Simulation summary

tetragonal ordered Ta₀.₅Nb₀.₅C (P4/mmm) | SCAN | cell volume per atom 11.1 Å^3/atom
hexagonal GeHfO₄ (P6₃mc) | r²SCAN+D3(BJ) | cell volume per atom 25.1 Å^3/atom [experiment: GeHfO4 (I41/a): volume 10.34 Å³/atom (diffraction)]
rhombohedral AlO₃Sc (R3̄), R3 ordered phase, 36% dissimilar pairs | GGA-PBEsol | cell volume per atom 10.1 Å^3/atom [experiment: AlO3Sc (Pnma): volume 9.30 Å³/atom (293 K, diffraction)]
In3GaSe3S (P3m1), -1.6% biaxial strain in the (0001) plane | PBE+D3(BJ) | cell volume per atom 26.6 Å^3/atom
orthorhombic ordered MnSe₀.₇₅Te₀.₂₅ (Pmm2) | MACE-MPA-0 (machine-learned potential) | cell volume per atom 21.0 Å^3/atom
high quartz (O₂Si), -1% (0001) biaxial strain | PET-MAD-S 1.6 (machine-learned potential) | cell volume per atom 13.6 Å^3/atom [experiment: unstrained O2Si (P6222): volume 13.23 Å³/atom (diffraction)]
orthorhombic O₆PbSrTi₂ (Amm2) | GGA-PBEsol | cell volume per atom 12.1 Å^3/atom
orthorhombic ordered W₀.₇₅Mo₀.₂₅O₃ (Pmm2), uniaxial [010] strain of +3% | GGA-PBEsol | cell volume per atom 14.0 Å^3/atom